DFT results

Within HSE, Cs2K2Na4Te3Se (#6) is found to have an atomic volume of 36.7 Å3/atom. Within LDA, ZrMnCu4 (#216) is found to have an atomic volume of 12.8 Å3/atom. Y5Bi4Sb (#71) was studied in MACE-MPA-0 (machine-learned potential), where its atomic volume equals 31.6 Å3/atom. Experimentally, MnO2 (I4/m) has a volume of 11.43 Å³/atom (diffraction). Within PET-OMat-S (machine-learned potential), MnO2 (I4/m) (remark: not the ground state) is found to have an atomic volume of 11.9 Å3/atom. Within r²SCAN, CaZnPH (#186) is found to have an atomic volume of 16.6 Å3/atom. In experiments on PuP (Fm-3m), the volume is 22.71 Å³/atom (diffraction). Within PET-OMat-S (machine-learned potential), PuP (Fm-3m) is found to have an atomic volume of 22.6 Å3/atom. Experimentally, Ca2Pb3As3O12Cl (P63/m) has a volume of 15.23 Å³/atom (diffraction). hedyphane (Ca2Pb3As3O12Cl) was studied in LDA, where its atomic volume equals 14.5 Å3/atom. Experimentally, Cu3AsS4 (Pmn21) has a volume of 18.37 Å³/atom (diffraction). Cu3AsS4 (#215) was studied in optPBE-vdW, where its atomic volume equals 19.2 Å3/atom. ZrTi3V6Ir2 (#160) was studied in r²SCAN+SOC, where its atomic volume equals 15.3 Å3/atom. Within r²SCAN, Co2PtTe6 (#162) is found to have an atomic volume of 24.2 Å3/atom. Within r²SCAN, Pb4CdS3Se2 (#160) is found to have an atomic volume of 26.4 Å3/atom. Measurements on ZnIn2Se4 (I-4) find a volume of 26.60 Å³/atom (diffraction). ZnIn2Se4 (#156) was studied in r²SCAN+rVV10, where its atomic volume equals 26.1 Å3/atom.